{"formula": "CsCl-type HgMn", "sg": "Pm-3m", "xc": "GGA-PBE", "magnetic moment [μB per atom]": 0.00}
{"formula": "cubic trilithium bismuthide", "xc": "PET-OMAD-S (machine-learned potential)", "volume [Å³ per atom]": 18.4}
{"formula": "ordered Nb₀.₂₅Ta₀.₇₅P", "sg": "#6", "case": "under uniaxial strain of +1.2% in the [100] direction", "xc": "GGA-PBEsol", "volume [Å³ per atom]": 15.8}
{"formula": "Al₂GaN₂As", "sg": "#4", "xc": "HSE06@PBE", "calculated smallest direct gap [eV]": 2.933}
{"formula": "Ga4PAs3", "sg": "R3m", "case": "-0.5% biaxial strain in the (0001) plane", "observed": "Ga4PAs3 (alloy, F-43m): band gap = 1.72 eV (film, photoluminescence)", "xc": "PBEsol+D3", "calculated band gap [eV]": 0.52}
{"formula": "WMoTe4", "sg": "P-6m2", "case": "at 1 GPa", "xc": "rev-vdW-DF2", "change in volume [%]": -2.572}
{"formula": "MnAg₇As₄", "sg": "#111", "case": "at 1 gigapascals", "xc": "GGA-PBEsol", "density of states within about 0.4 eV of the Fermi level [states/eV per atom]": 0.334, "spin polarisation near the Fermi level [%]": 22.43, "largest spin moment on one atom [μB]": 3.046}
{"formula": "palladium monosilicide (PdSi)", "sg": "#225", "case": "at 1.5 gigapascals", "xc": "WC", "density of states within about 0.2 eV of the Fermi level [states/eV per atom]": 0.535, "mean Fermi velocity [10⁵ m/s]": 9.395}